Computed values

According to DFT (LDA), InGaSe2Te (R3m) has an electronic DOS g(EF) of 0.291 states/eV per atom.
At the DFT-PBE level, Ge3Sn (P-3m1) (remark: without LO-TO splitting) shows a highest-frequency Γ mode without LO–TO splitting of 259 1/cm.
At the MACE-MPA-0+D3(BJ) (machine-learned potential) level, BiYTe3 (R3m) (+0.8% isotropic strain within the (0001) plane) shows a mean atomic volume of 33.6 Å³ per atom.
At the vdW-DF-cx level, AlScN2 (C2/m) shows a calculated Eg of 0.74 eV.
At the PET-MAD-S 1.6 (machine-learned potential) level, In (I4/mmm) shows a mean atomic volume of 26.0 Å³ per atom. Experimentally, it has a volume of 25.49 Å³/atom (diffraction).
At the DFT-PBE level, TaAs (I41md) (-1% isotropic strain within the (001) plane) shows a softest optical mode frequency at q = 0 (negative if unstable) of 121.2 1/cm.
At the HSE06@PBE level, AlInAs2 (P3m1) shows a calculated smallest direct gap of 1.258 eV.
At the AM05 level, Lu2O2S (P-3m1) shows a mean atomic volume of 14.7 Å³ per atom.
According to r2SCAN+D3(BJ), β-Ge3N4 (P63/m) (+2% biaxial strain in the (0001) plane, other dimensions held) has a strain energy of 14.38 meV/atom and a mean biaxial stress (tension positive) of 9.052 GPa.
According to SCAN, Hf4TiN5 (C2/m) (+3% shear strain between [010] and [001]) has a calculated Eg of 0.00 eV.
At the PET-MAD-S 1.6 (machine-learned potential) level, YNaSeTe (R3m) shows a GH of 22.65 GPa, a VRH-averaged elastic modulus E of 55.60 GPa, an elastic stiffness coefficient c11 of 75.41 GPa, an elastic stiffness coefficient c12 of 18.84 GPa, an elastic stiffness coefficient c13 of 18.28 GPa and an elastic stiffness coefficient c33 of 49.82 GPa.
According to B3LYP, In5ScN6 (Pmm2) (on the lattice of In5AlN6) has a calculated smallest direct gap of 1.631 eV.